Calculated properties

According to GGA-PBEsol, the point defect Nb_Hf (next to 2 N and 4 O) in orthorhombic Hf3N2O3 (space group Cmcm) (site fraction 1/12) has a cell length a of 4.046 Å, a b of 10.44 Å, a lattice parameter c of 10.44 Å, a mean dopant–neighbour distance over the 6 closest atoms of 2.094 Å and a relative change in mean atomic volume of -0.353 %.
In experiments on SrPd2As2 (I4/mmm), a = 4.376, c = 10.167 Å (ThCr2Si2-type, collapsed tetragonal, powder XRD). At the GGA-PBE level, tetragonal SrPd2As2 (space group I4/mmm) shows a cell length a of 4.446 Å and a lattice parameter c of 10.38 Å.
As measured, ZrV2 (Fd-3m) has a = 7.45 Å (C15). According to r²SCAN, C15 ZrV2 has a cell length a of 7.331 Å.
According to GGA-PBEsol, the point defect Br_S (next to 6 Ca) in trigonal BaCa2S3 (space group P-3m1) (site fraction 1/12) has a cell length a of 4.144 Å, a lattice parameter c of 10.31 Å, a mean dopant–neighbour distance over the 6 closest atoms of 3.015 Å and a relative change in mean atomic volume of 0.464 %.